First-principles data

compound	symmetry	case	method	remark	result	measured
Sc4RhCu2Pb	R-3m	cell parameters taken from Sc4RhCu2Ga	r²SCAN	-	mean nearest-neighbour distance 2.690 Å; ⟨dNN⟩ (Pb site, 14-fold coordination) 3.067 Å	-
ReSnTeS2Se	Cm	under biaxial strain of -1.5% in the (010) plane	PBEsol	-	near-Fermi-level density of states (DOS, window half-width ≈ 0.4 eV) 0.413 states/eV per atom; ΔE vs. the undeformed cell 2.895 meV atom⁻¹; average in-plane normal stress (+ tensile, − compressive) -1.370 GPa	-
KAg3ZrSe2S2	Cmm2	-	GLLB-SC	-	electron effective mass 0.31 m_0	-
KTlCdSiS4	I222	-	SCAN	-	calculated minimum direct energy gap 3.228 eV	-
Ta2CuCS2	P3m1	-	PBEsol	-	mean atomic volume 14.2 Å³/atom	-
CsUZrTe5	Pmma	+1.5% shear strain between [001] and [010]	r²SCAN	doubtful	magnetic moment 0.26 Bohr magnetons per atom	-
ordered Ga0.2Al0.8As0.4Sb0.6	I-4m2	under biaxial strain of -1% in the (001) plane	DD-PBE0	-	calculated minimum direct energy gap 1.446 eV	-
Cu7Sn3	C2/m	-	PBEsol	-	density 9.096 g/cm3; mean nearest-neighbour distance 2.642 Å; unit cell dimension a 14.07 Å; length of lattice vector b 3.876 Å; cell length c 5.508 Å; ∠(a, c) of the conventional cell 103.2 °	-
Ba4SbTe2I	I4/mmm	-	r²SCAN	-	elastic constant C33 57.84 GPa; elastic constant C44 10.39 GPa; polycrystalline Poisson's ratio ν (Hill average) 0.256; longitudinal sound speed in the polycrystalline material 3.157 km/s; polycrystalline shear wave velocity 1.808 km/s; Debye temperature from elastic constants 168.5 K	-
Cu3AgTiTe4	I222	-2.4% biaxial strain in the (001) plane	ωB97X	-	calculated minimum direct energy gap 5.678 eV	-
In3Au2Co2Sb3	P3m1	-	PET-OMat-S (machine-learned potential)	without LO-TO splitting	ω_max(Γ) 195 cm-1	-
Hf2C	P-3m1	-	r²SCAN	-	near-Fermi-level density of states (DOS, window half-width ≈ 0.2 eV) 0.617 states/eV per atom; avg. Fermi velocity vF 3.644 10⁵ m/s; G_VRH 63.85 GPa; Young's modulus (Voigt–Reuss–Hill average) 167.4 GPa; elastic constant C11 341.9 GPa; elastic constant C12 67.81 GPa	-
ordered Hf0.5Zr0.5TiVRu	P-4m2	cell parameters taken from HfZrTi2Mn2Ru2	SevenNet-l3i5 (machine-learned potential)	-	G_VRH 16.47 GPa; Young's modulus (Voigt–Reuss–Hill average) 48.04 GPa; elastic constant C11 215.0 GPa; elastic constant C12 191.8 GPa; elastic constant C13 172.7 GPa; elastic constant C33 233.4 GPa	-
Ni8Al2P	Immm	+1.2% uniaxial deformation along [100]	MACE-MPA-0 (machine-learned potential)	-	mean atomic volume 11.7 Å³/atom	-
In2Zn2O5	P-3m1	-	r2SCAN+rVV10	-	heat of formation -1.61 eV atom⁻¹	-
ordered AlP0.625As0.375	Amm2	cell parameters taken from Al8P5Sb3	r²SCAN	-	calculated minimum direct energy gap 1.936 eV	-
lutetium oxide bromide	Pmmn	cell parameters taken from ScOBr	HLE17	-	electron effective mass 0.90 m_0	-
InSbS2	C2/m	-	PET-MAD-S 1.6 (machine-learned potential)	-	mean atomic volume 26.9 Å³/atom	-
ordered In0.75Al0.25P0.75As0.25	Cm	under biaxial strain of -1.2% in the (010) plane	r²SCAN	-	calculated bandgap 1.44 eV	-
dicobalt boride	I4/mcm	(001) biaxial strain, ε∥ = +2.4%, ε⊥ = 0	PBEsol+DMFT	-	highest long-lived on-site d-electron moment in the paramagnetic (PM) phase 0.471 μB; maximum short-time (τ = 0) d-shell moment 1.505 μB; effective mass enhancement 1.815	-
Ca6SO2F6	P-31m	-	r2SCAN+D3(BJ)-ATM	-	wavenumber of the lowest-lying optical phonon at the Brillouin zone centre (negative if imaginary) 75.38 cm-1; mean electronic dielectric constant ε∞ 2.892; directionally averaged long-wavelength refractive index 1.701; refractive index difference ne − no -0.066	-
Au4CuIn	F-43m	-	PBEsol	-	calculated bandgap 0.00 eV	-
Ta2Si2CGe3	Cmm2	-	LDA	doubtful: it includes the strain energy of another functional's geometry	heat of formation 0.31 eV atom⁻¹	-
Sc4AuNi2Zn	R-3m	-	HSE06	-	calculated bandgap 0.00 eV	-
InGa6P5As2	R3m	-	MACE-MPA-0 (machine-learned potential)	-	G_VRH 36.52 GPa; Young's modulus (Voigt–Reuss–Hill average) 93.84 GPa; elastic constant C11 126.2 GPa; elastic constant C12 47.47 GPa; elastic constant C13 42.25 GPa; elastic constant C33 137.5 GPa	-
Rh3Mg2In	P4/mmm	cell parameters taken from Rh3Zn2In	SevenNet-0 (machine-learned potential)	-	G_VRH 50.54 GPa; Young's modulus (Voigt–Reuss–Hill average) 139.5 GPa; elastic constant C11 230.9 GPa; elastic constant C12 174.6 GPa; elastic constant C13 177.1 GPa; elastic constant C33 226.7 GPa	-
Sc2NbSb	P4/mmm	-	r²SCAN	-	density 5.945 g/cm3; mean nearest-neighbour distance 3.032 Å; unit cell dimension a 3.676 Å; cell length c 6.294 Å; ⟨dNN⟩ (Sc site, 10-fold coordination) 3.061 Å	-
Mg3Pt2Sn2	R-3m	-	HSE06	without LO-TO splitting	ω_max(Γ) 321 cm-1	-
TaW5	C2/m	-	HSE06	-	wavenumber of the lowest-lying optical phonon at the Brillouin zone centre (negative if imaginary) 138.6 cm-1	-
ordered RbK0.5Na0.5CuSb	Pm	-	HSE06	-	density 3.770 g/cm3; mean nearest-neighbour distance 3.029 Å; unit cell dimension a 6.499 Å; length of lattice vector b 6.171 Å; cell length c 6.864 Å; ∠(a, c) of the conventional cell 105.0 °	-
BaPdGa	P21/c	-	r2SCAN+SOC	doubtful: it includes the strain energy of another functional's geometry	heat of formation -0.70 eV atom⁻¹	-
Cs2AgBiBr6	Fm-3m	+1% biaxial strain in the (111) plane	PBEsol	without LO-TO splitting	ω_max(Γ) 172 cm-1	unstrained Cs2AgBiBr6 (Fm-3m): highest zone-centre phonon = 175 cm⁻¹ (single crystal, Raman spectroscopy at 532 nm)